Computed values

Crystal  Symmetry  Case  Method  Remark  Result  lab value
W2Se3Te  -  2D sheet, uniaxially strained in-plane by +2.25%, normal to a shortest lattice vector  r²SCAN  doubtful  electron affinity 4.01 eV  -
tetragonal sodium lanthanum titanium oxide (NaLaTi2O6)  P4/mmm  under uniaxial strain of +1.6% in the [110] direction  PET-OMAD-S+D3(BJ) (machine-learned potential)  -  volume 11.5 Å³ per atom  -
tetragonal CaGeSn2O6  P4/mmm  -  MS2  -  electron effective mass 0.33 electron masses  -
hexagonal SnGe3Cl8  P-6m2  -  rev-vdW-DF2  -  hole mass (harmonic mean over directions) 2.305 m_e  -
Pt4GeSi  Pmc21  -  SevenNet-l3i5 (machine-learned potential)  -  shear modulus (Hill average) 15.72 GPa; Young's modulus (Hill average) 45.70 GPa; Poisson's ratio (Hill average) 0.454; longitudinal speed of sound in a polycrystal 3.440 km/s; transverse speed of sound in a polycrystal 1.000 km/s; elastic Debye temperature 136.1 K  -
orthorhombic GeSiO4  Cmmm  (001) in-plane biaxial strain of -1.5%  PBEsol  without LO-TO splitting  highest zone-center phonon 903 cm⁻¹  -
trigonal Hg2MgSeTe2  P3m1  -  PBE  -  lowest optical phonon at the zone centre (negative if imaginary) 18.04 cm⁻¹  -
cubic intermetallic ZnPt  Pm-3m  -  PBEsol  -  density 15.51 g/cm³; mean distance to the nearest neighbour 2.626 Å; lattice constant a 3.032 Å; mean distance from the Zn site to its 8 nearest neighbours 2.626 Å  -
tetragonal HfGeO4  I4_1/a  -  PBEsol  doubtful: it includes the strain energy of another functional's geometry  formation energy -2.71 eV per atom  -
trigonal Sn2GeSi  P3m1  under uniaxial strain of +3% in the [0001] direction  LDA  doubtful  energy relative to the unstrained cell 7.599 meV/atom  -
orthorhombic zirconium hafnium oxide (ZrHf3O8)  Cmmm  -  PBE  -  volume 12.9 Å³ per atom  -
BaSrZr2O6  Amm2  -  PBEsol  -  lattice constant a 8.317 Å; lattice constant b 5.884 Å; lattice constant c 5.899 Å; density 5.791 g/cm³; mean distance to the nearest neighbour 2.211 Å  -
rock-salt MgO  -  under uniaxial strain of +1.5% in the [110] direction  GW (G0W0 from PBE)  -  calculated smallest direct gap 6.702 eV  unstrained MgO (Fm-3m): band gap 7.83 eV
MgPtAgGa  F-43m  at 2 GPa  optB88-vdW  -  density of states within about 0.2 eV of the Fermi level 0.327 states/eV per atom; mean Fermi velocity 9.935 10⁵ m/s  -
monoclinic SnSi5C6  Cm  -  TPSS  -  electron effective mass 0.39 electron masses  -
orthorhombic intermetallic Ru3Rh  Pmm2  -  LDA  -  density of states within about 0.2 eV of the Fermi level 0.927 states/eV per atom  -
trigonal ZrSiO4  P-3m1  -  r²SCAN  -  volume 22.4 Å³ per atom  ZrSiO4 (I41/amd): volume 10.93 Å³/atom (diffraction)
zinc-blende AlAs  F-43m  -2% uniaxial strain along [111]  MACE-MPA-0 (machine-learned potential)  -  volume 23.2 Å³ per atom  unstrained AlAs (F-43m): volume 22.67 Å³/atom (diffraction)
monoclinic silver copper chromium oxide (AgCuCr2O4)  C2/m  +2.25% [100]/[010] shear strain  PBEsol  -  largest spin moment on one atom 2.362 μB; energy relative to the unstrained cell 0.452 meV/atom  -
orthorhombic intermetallic Mn2FeCo  Pmmm  -  SevenNet-l3i5 (machine-learned potential)  doubtful: it relaxed to a cell whose proportions differ from the given one's by over 8%  lowest optical phonon at the zone centre (negative if imaginary) -127.4 cm⁻¹  -
cubic intermetallic FePtPd2  Fm-3m  -  rSCAN  -  density of states within about 0.2 eV of the Fermi level 0.677 states/eV per atom; mean Fermi velocity 3.396 10⁵ m/s; spin polarisation near the Fermi level -35.17 %; largest spin moment on one atom 3.466 μB  -
rhombohedral zirconium vanadium nitride (Zr2V3N5)  R-3m  under uniaxial strain of -0.75% in the [0001] direction  PBE  doubtful  largest spin moment on one atom 0.306 μB  -
tetragonal ZrLi5NAs2  P4/mmm  -  PBEsol  -  formation energy -0.79 eV per atom  -
trigonal potassium lithium niobium selenide (KLiNb2Se4)  P-3m1  -  PBE  doubtful: it includes the strain energy of another functional's geometry  formation energy -1.03 eV per atom  -
tetragonal intermetallic PtFeCo  I4mm  -  PBE  -  resistivity times mean free path, ρλ (mean over directions) 8.481 10⁻¹⁶ Ω m²; resistivity times mean free path, ρλ (in the basal plane) 6.930 10⁻¹⁶ Ω m²; resistivity times mean free path, ρλ (along c) 15.36 10⁻¹⁶ Ω m²  -
orthorhombic intermetallic Au2In  Amm2  (001) in-plane biaxial strain of -3%  PET-MAD-S 1.6 (machine-learned potential)  -  volume 19.6 Å³ per atom  -
alpha-PbO  P4/nmm  -  optB88-vdW  -  bulk modulus 29 GPa  bulk modulus 23.1 GPa (powder, high-pressure X-ray diffraction)
orthorhombic Mg2Pb4Se4TeS  Amm2  -  MACE-MPA-0 (machine-learned potential)  without LO-TO splitting  highest zone-center phonon 267 cm⁻¹  -
orthorhombic FeSbO4  F222  (100) in-plane biaxial strain of +2.4%  r²SCAN  -  largest spin moment on one atom 3.848 μB; energy relative to the unstrained cell 14.35 meV/atom; mean in-plane stress, positive in tension 7.419 GPa  -
monoclinic indium gallium aluminum oxide (InGaAl2O6)  Cm  (010) in-plane biaxial strain of +3%  PET-OMat-S (machine-learned potential)  -  energy relative to the unstrained cell 19.26 meV/atom; mean in-plane stress, positive in tension 8.849 GPa  -
orthorhombic yttrium zirconium oxide (Y2ZrO5)  Pnma  under uniaxial strain of +3% in the [001] direction  MACE-MPA-0 (machine-learned potential)  -  energy relative to the unstrained cell 4.984 meV/atom; uniaxial stress, positive in tension 3.572 GPa  -
rhombohedral GeSi3  R3m  -  r²SCAN+rVV10  -  volume 20.6 Å³ per atom  -